## BaAgGa3 (space group I-4m2), in the unit cell of BaMgGa3
r2SCAN+rVV10 results
D(E) averaged from about 0.2 eV below to about 0.2 eV above EF: 0.393 states/eV per atom

## Ni4Zn3Al (space group I4/mmm), P = 5 GPa
r²SCAN results
D(E) averaged from about 0.2 eV below to about 0.2 eV above EF: 0.331 states/eV per atom

## PdCu2Sn4 (space group R-3m)
BEEF-vdW results
calculated energy gap: 0.00 eV

## BaSrI2Cl2 (space group R3m)
PBEsol results
CBM effective mass: 0.77 m_e

## CuIn4P4Se (space group R3m)
optB86b-vdW results
D(E) averaged from about 0.2 eV below to about 0.2 eV above EF: 0.336 states/eV per atom

## In3WTe2 (space group I4/mmm)
MACE-MPA-0 (machine-learned potential) results
cell volume per atom: 29.3 Å³/atom

## AgCu2VSe4 (space group P-42m)
mBEEF results
remark: doubtful
CBM effective mass: 2.13 m_e

## strontium metasilicate (SrSiO3) (space group Pm-3m), P = 10 GPa
PBEsol results
cell volume per atom: 9.3 Å³/atom
measured: SrSiO3 (C2/c) at ambient pressure: volume = 14.87 Å³/atom (293 K, diffraction)

## In4GaAsSb4 (space group Imm2), P = 1.5 GPa
r²SCAN results
unit-cell edge length a: 4.472 Å
lattice parameter b: 4.470 Å
c-axis lattice parameter: 31.60 Å
crystal density: 5.735 g/cm3
average nearest-neighbor distance: 2.713 Å
min. In–1NN distance: 2.662 Å

## Zr2NiZn (space group P4/mmm)
r²SCAN results
ΔEf: -0.29 eV atom⁻¹

## PbHg2ZnTe4 (space group Pmm2)
r²SCAN results
remark: without LO-TO splitting
highest optical phonon frequency at Γ: 188 cm^-1

## Ca3AgAl3Sn2 (space group P-62m)
PBEsol results
D(E) averaged from about 0.2 eV below to about 0.2 eV above EF: 0.266 states/eV per atom
Hill shear modulus: 41.24 GPa
Hill-averaged Young's modulus: 99.41 GPa
C11: 100.7 GPa
C12: 34.98 GPa
C13: 29.17 GPa